Calculated properties

| Crystal | Space group | System | measured | Functional | Remark | Result |
|---|---|---|---|---|---|---|
| TiAg intermetallic | #51 | +1.2% biaxial strain parallel to (010) | - | r²SCAN | - | net magnetic moment μ 0.68 μB per atom |
| B4PAsSb2 | #25 | pressure: 6 GPa | - | B3PW91 | - | computed band gap Eg 1.33 eV |
| strontium lead oxide (Sr2PbO4) | #55 | - | optical gap 1.75 eV (roughly, at room temperature, by diffuse reflectance, on a powder) | r2SCAN0+SOC | - | computed band gap Eg 3.55 eV |
| SnSiO3 | R-3 | - | - | PET-OMat-S (machine-learned potential) | - | K0 44 GPa |
| WZrS2Se2 | #156 | +0.8% biaxial strain parallel to (0001) | - | rVV10 | - | lowest zone-centre optic mode frequency (negative when imaginary) 19.72 1/cm |
| half-Heusler HfRhSb | - | - | - | HSE06 | - | computed band gap Eg 1.50 eV |
| beta-TeO3 | - | +1.6% axial strain in the [0001] direction | - | r²SCAN | - | mean ε_trans -0.705 % |
| SnSiO4 | Cmmm | - | - | QSGW | - | computed band gap Eg 5.61 eV |
| Sc3InAl2N6 | Pmmm | - | - | HSE06 | - | computed min. direct gap 1.924 eV |
| Ti4PAsBiSb | #10 | (001) biaxial strain, ε∥ = +3%, ε⊥ = 0 | - | r²SCAN | - | lowest zone-centre optic mode frequency (negative when imaginary) 61.81 1/cm |
| Mn2Fe intermetallic | #15 | - | - | HSE06 | without LO-TO splitting | highest phonon wavenumber at q = 0 (without LO–TO splitting) 338 1/cm |
| Sc2CrS4 | C2/m | - | - | PBEsol | - | density of states within about 0.2 eV of the Fermi energy 0.438 states/eV per atom; spin polarization near the Fermi level 28.10 %; Voigt–Reuss–Hill shear modulus 46.90 GPa; Young's modulus (Voigt–Reuss–Hill average) 109.7 GPa; largest local spin magnetic moment μ_spin 2.591 Bohr magnetons; ν_VRH 0.169 |
| ordered Sr0.75Ca0.25Hg2 | #8 | - | - | PBEsol | - | density 9.923 g/cc; avg. NN distance rNN 3.039 Å; unit cell dimension a 9.971 Å; unit cell dimension b 7.439 Å; cell parameter along the c axis 9.947 Å; cell angle beta (conventional cell) 120.1 ° |
| LaZrPb intermetallic | #129 | - | - | GAM | - | cell volume per atom 31.1 A^3/atom |
| ordered LiBa0.5Ca0.5As | #164 | - | - | r2SCAN+SOC | - | electron effective mass m* 0.46 m0 |
| TaNb2N3 | P-62c | - | - | HSE06 | - | heat of formation -1.30 eV atom⁻¹ |
| strontium silver gallium germanide (SrAg2GaGe) | #44 | - | - | PBEsol | - | density of states within about 0.2 eV of the Fermi energy 0.384 states/eV per atom; Voigt–Reuss–Hill shear modulus 23.46 GPa; Young's modulus (Voigt–Reuss–Hill average) 63.04 GPa; free-carrier plasma energy averaged over all directions 4.809 eV; orientation-averaged ρλ product 16.24 10⁻¹⁶ Ω m²; ν_VRH 0.343 |
| ordered In0.6Ga0.2Al0.2As0.4Sb0.6 | #8 | - | - | HSE06 | - | hole conductivity effective mass (directional harmonic mean) 0.092 m0; E_mix (ref. Ga4AlAs2Sb3 and In4AlAs2Sb3, both Cm) 2.479 meV atom⁻¹ |
| PtNiCuAl3 | Amm2 | - | - | BLYP | doubtful: it includes the strain energy of another functional's geometry | heat of formation -0.48 eV atom⁻¹ |
| rubidium calcium lead oxide (Rb2CaPbO4) | #10 | - | - | optB88-vdW | - | heat of formation -1.99 eV atom⁻¹ |
| Rb2AsAgCl6 | Fm-3m | - | - | rSCAN | - | cell volume per atom 27.3 A^3/atom |
| Mg6NbV2Pb3 | C2/m | on the lattice of Mg6Ti2NbPb3 | - | PBEsol | - | net magnetic moment μ 0.39 μB per atom |
| yttrium molybdenum oxide (Y3MoO6) | #148 | - | - | CHGNet 0.3.0 (machine-learned potential) | - | C44 35.89 GPa; ν_VRH 0.354; speed of sound (longitudinal, polycrystalline) 5.519 km s⁻¹; isotropic aggregate VS 2.623 km s⁻¹; elastic Debye temperature θD 359.2 K |
| niobium vanadium boride (NbVB8) | #12 | - | - | PBEsol | doubtful: it relaxed to a cell whose proportions differ from the given one's by over 8% | density of states within about 0.4 eV of the Fermi energy 0.300 states/eV per atom; Voigt–Reuss–Hill shear modulus 209.7 GPa; Young's modulus (Voigt–Reuss–Hill average) 495.1 GPa; highest Γ-point phonon frequency of the simulation cell 890.2 1/cm; E_mix (ref. VB4 and NbB4, both Immm) 29.62 meV atom⁻¹; ν_VRH 0.181 |
| MgAl intermetallic | #123 | - | - | AM05 | - | cell volume per atom 18.9 A^3/atom |
| ordered LaZn2Al0.5Ga1.5 | #21 | - | - | r²SCAN | doubtful | density of states within about 0.2 eV of the Fermi energy 0.330 states/eV per atom |
| vanadium nitride (V6N) | #162 | - | - | HSE12s | - | cell volume per atom 12.1 A^3/atom |
| yttrium gold germanide (YAu2Ge2) | #139 | - | - | r²SCAN | without LO-TO splitting | highest phonon wavenumber at q = 0 (without LO–TO splitting) 285 1/cm |
| GaAl5N3As3 | #156 | - | - | PBEsol | - | C33 207.7 GPa; C44 41.98 GPa; ν_VRH 0.315; theoretical Vickers hardness (Hv, empirical model) 6.611 GPa; speed of sound (longitudinal, polycrystalline) 6.292 km s⁻¹; isotropic aggregate VS 3.270 km s⁻¹ |
| zirconium zinc silicide (Zr2ZnSi) | #123 | - | - | optPBE-vdW | - | density of states within about 0.2 eV of the Fermi energy 0.820 states/eV per atom; average Fermi velocity 3.884 10⁵ m/s |
| weberite-type La3TaO7 | Cmcm | -2% uniaxial strain along [010] | - | r2SCAN+SOC | - | strain energy Es 2.749 meV atom⁻¹; uniaxial tensile stress (negative in compression) -2.976 GPa |
| silver aluminum selenide (AgAlSe2) | #115 | - | AgAlSe2 (I-42d): volume 23.83 Å³/atom (diffraction) | HSE06 | - | cell volume per atom 24.7 A^3/atom |